DFT results

ReCrO4 (Immm), uniaxial strain ∥ [001]: +2.25% by DFT-PBEsol → mean density of states in a window of roughly ±0.4 eV centred on E_F 0.327 states/eV per atom, electron spin polarization in an energy window around E_F -9.54 %, largest on-site spin moment 2.746 μ_B; vs observed: unstrained ReCrO4 (C2/m): ordered moment 1.91 μB (for Cr, 2 K, neutron powder diffraction)
GeSi3 (P2/m), ε_biax = -2.4% in the (100) plane, all other strains zero by DFT-r2SCAN (remark: without LO-TO splitting) → top zone-centre optical mode 531 cm^-1; vs observed: Si0.75Ge0.25 (diamond-type random alloy, Fd-3m): highest zone-centre phonon 502 cm⁻¹ (film, 300 K, Raman scattering)
BaCaSi4 (P-3m1) by DFT-PBEsol → volume per atom 23 Å³ per atom
BeAl (P-6m2) by DFT-PBE → volume per atom 13 Å³ per atom
α-tin (Fd-3m), uniaxial strain ∥ [001]: +1.6% by DFT-PBE → D_calc 5.320 g/cc, avg. NN distance r_NN 2.888 Å, shortest Sn–neighbor distance in the first coordination shell 2.888 Å, longest Sn bond length in the first coordination shell 2.888 Å, average transverse strain -0.534 %; vs observed: unstrained Sn (grey tin (cubic), Fd-3m): density 5.81 g/cm³ (293 K, X-ray lattice constants)
HfPt2Se6 (P-3m1) by rev-vdW-DF2 → unit-cell edge length a 3.751 Å, c lattice constant 16.51 Å, D_calc 8.608 g/cc, avg. NN distance r_NN 2.579 Å
Pb4S3Se (C2/m) by SevenNet-l3i5 (machine-learned potential) → formation energy -0.5 eV/atom
half-Heusler titanium nickel tin, ε_biax = +2.25% in the (001) plane, all other strains zero by DFT-PBE (remark: without LO-TO splitting) → top zone-centre optical mode 227 cm^-1; vs observed: unstrained TiNiSn (F-43m): highest zone-centre phonon 255 cm⁻¹ (Raman spectroscopy)